We ran MACE-MPA-0 (machine-learned potential) on trigonal ordered CuTe0.5Se0.5 (space group P3m1) and found that its E_f is -0.1 eV per atom.

When monoclinic Cs2K2NCl (space group Pm) is calculated with DFT (PBEsol) (remark: doubtful: the cells may differ in a second way, such as a distortion that only some of them made, so their differences needn't come from the stated change), the volume is 39 Å³ per atom.

When monoclinic ordered PtSi0.25Ge0.75 (space group Pm) is calculated with DFT (PBEsol), the electronic density of states near the Fermi level (within about 0.2 eV) is 0.459 states/eV per atom.

We ran DFT (PBE) on tetragonal GaBP2 (space group P-4m2) ((001) in-plane biaxial strain of -3%, no out-of-plane cell relaxation) and found that its strain energy per atom is 25.38 meV atom⁻¹ and its half-trace of the in-plane stress tensor (compression negative) is -8.693 GPa.

We ran r2SCAN+rVV10 on orthorhombic silicon(IV) sulfide and found that its volume is 24 Å³ per atom. Measurements on SiS2 (Ibam) find a volume of 24.96 Å³/atom (diffraction).

We ran r2SCAN meta-GGA on rutile TiO2 (space group P42/mnm) and found that its volume is 10 Å³ per atom. In the lab, TiO2 (P42/mnm) shows a volume of 10.40 Å³/atom (diffraction).

We ran EAM (force field) on cubic Laves phase Au2Pb ((001) in-plane biaxial strain of +1.6%, no out-of-plane cell relaxation) (remark: without LO-TO splitting) and found that its highest-frequency Γ mode without LO–TO splitting is 113 cm-1.

We ran GW (G0W0@PBE) on Cu2O (space group Pn-3m) (+3% uniaxial strain along [111], other dimensions held) (remark: doubtful: the result may have an error that comes from the set-up or the analysis) and found that its calculated band gap E_g is 1.2 eV. Experiment gives unstrained Cu2O (cuprite, Pn-3m) a band gap of 2.06 eV.

When cubic LaPbAlNbO6 (space group F-43m) (pressure: 5 GPa) is calculated with r2SCAN meta-GGA, the electronic density of states near the Fermi level (within about 0.2 eV) is 0.518 states/eV per atom.

We ran SevenNet-l3i5+D3(BJ) (machine-learned potential) on trigonal CaMg2Sb2 (space group P-3m1) (using the CaMg2Bi2 cell parameters) and found that its elastic stiffness c44 is 17.98 GPa, its VRH Poisson's ratio is 0.278, its longitudinal sound speed in the polycrystalline material is 3.886 km s⁻¹, its transverse acoustic velocity v_T in polycrystalline form is 2.155 km s⁻¹ and its elastic Debye temperature θ_D is 231.9 K. In the lab, unstrained CaMg2Sb2 (P-3m1) shows a longitudinal speed of sound of 4.33 km/s (polycrystal) and a transverse speed of sound of 2.716 km/s (polycrystal).

When ZnHfP2 (space group R3m) is calculated with DFT (PBEsol), the harmonic average of the effective mass of holes over crystal directions is 0.571 mₑ.

When monoclinic ordered Mg0.625Zn0.375S0.5Se0.5 (space group Cm) (using the Cd5Zn3S4Se4 cell parameters) is calculated with DFT (PBEsol), the harmonic average of the effective mass of holes over crystal directions is 0.503 mₑ.

We ran DFT-LDA on hexagonal ordered Mo0.5W0.5PI (space group P-6m2) (pressure: 3 GPa) and found that its electronic density of states near the Fermi level (within about 0.2 eV) is 0.609 states/eV per atom.

We ran WC on AlB2-type NbB2 (space group P6/mmm) and found that its electronic density of states near the Fermi level (within about 0.2 eV) is 0.343 states/eV per atom and its Fermi-surface average of v_F is 8.178 10⁵ m/s.

We ran DFT (PBEsol) on Ca6PBiCl6 (space group P4/mmm) and found that its volume is 28 Å³ per atom.

We ran PW91 on orthorhombic Hf2GeNbO8 (space group Amm2) (using the Hf2ZrNbO8 cell parameters) and found that its electronic density of states near the Fermi level (within about 0.4 eV) is 0.108 states/eV per atom.

When monoclinic Pt2PdCoSi4 (space group Pm) is calculated with PET-OMat-S (machine-learned potential), the incompressibility is 171 GPa.

We ran rev-vdW-DF2 on monoclinic Mg5Ge3O8 (space group Cm) (pressure: 1 GPa) and found that its volume is 11 Å³ per atom.

We ran r2SCAN meta-GGA on cubic CsRbAgAuCl6 (space group F-43m) and found that its E_f is -1.2 eV per atom.

When InGaAsSb (space group Pmm2) is calculated with r2SCAN meta-GGA, the longest In bond length in the first coordination shell is 2.787 Å.

We ran r2SCAN meta-GGA on orthorhombic magnesium germanium nitride (space group Pna21) and found that its volume is 12 Å³ per atom.

When monoclinic InGaScAlO6 (space group Cm) (+1.2% isotropic strain within the (001) plane) is calculated with DFT (PBE), the effective mass of electrons is 0.34 mₑ.

When monoclinic Li3Al2Bi2 (space group C2/m) (-1% isotropic strain within the (010) plane) is calculated with DFT (PBEsol), the calculated band gap E_g is 0.0 eV.

We ran MACE-MPA-0 (machine-learned potential) on monoclinic ordered Sb0.5As2.5Ga2 (space group Cm) and found that its E_f is -0.2 eV per atom.